Calculated properties

Within DFT-LDA, Ga3AlN4 (P3m1) (+2% uniaxial strain along [0001], other dimensions held) is found to have a calculated smallest valence-to-conduction band gap at the same k-point of 1.935 eV. In experiments on Ga3AlN4 (alloy, P63mc), the band gap is 3.95 eV (film, 106 nm, 300 K, spectroscopic ellipsometry).

Within DFT (PBEsol), orthorhombic TaWO5 (Amm2) (biaxially strained by +1.5% in the (100) plane) is found to have a D(E) averaged from about 0.2 eV below to about 0.2 eV above EF of 0.482 states/eV per atom, an elastic strain energy of 10.48 meV per atom and a mean biaxial stress (tension positive) of 8.318 GPa.

Within SevenNet-0 (machine-learned potential), rhombohedral manganese metasilicate (MnSiO3) (R-3) is found to have a K0 of 179 GPa. As measured, MnSiO3 (clinopyroxene P21/c) has a bulk modulus of 102 GPa.

trigonal lanthanum yttrium oxide (LaYO3) (P3m1) (biaxially strained by -1.2% in the (0001) plane) was studied in PET-OMat-S (machine-learned potential), where its atomic volume equals 15.1 Å3/atom.